Calculated properties

Task: estimate the DFT (PBEsol) result for tetragonal BaSrMg$_2$Si$_2$ (space group P4mm) (-2.4% [100] uniaxial strain).
Answer: computed band-gap energy 0.00 eV

Experiment gives Fe2O3 (α) a band gap of 2.2 eV (300 K, indirect).
Task: estimate the HSE06 hybrid DFT result for Rh2O3(II)-type Fe$_2$O$_3$.
Answer: computed band-gap energy 2.18 eV

Measurements on unstrained InN (P63mc) find a band gap of 0.7 eV (300 K, direct).
Q: What does B3PW91 give for tetragonal InN (space group P4$_2$/mnm) (under biaxial strain of -0.5% in the (001) plane)?
A: The computed band-gap energy is 1.13 eV.

Experiment gives unstrained Na4MgSi2Se6 (C2) a band gap of 2.85 eV (UV-vis-NIR diffuse reflectance).
Task: estimate the HSE06 hybrid DFT result for monoclinic Na$_4$MgSi$_2$Se$_6$ (space group C2) (-2% [100] uniaxial strain).
Answer: computed band-gap energy 3.74 eV

Q: What does MS1 give for Mg6TiO8 (space group Fm-3m) (-1% uniaxial strain along [001])?
A: The computed band-gap energy is 4.34 eV.

Task: estimate the HSE06+D3(BJ) result for C4H8N10O8 (space group P-1) (+1.6% biaxial strain in the (010) plane).
Answer: computed band-gap energy 3.72 eV

Q: What does HSE03 give for VMoCr₂C₂ (space group Pm, #6)?
A: The computed band-gap energy is 0.00 eV.

Task: estimate the HISS result for cubic Cr$_7$Ge (space group Pm$\bar{3}$) (under biaxial strain of -2% in the (111) plane).
Answer: computed band-gap energy 0.00 eV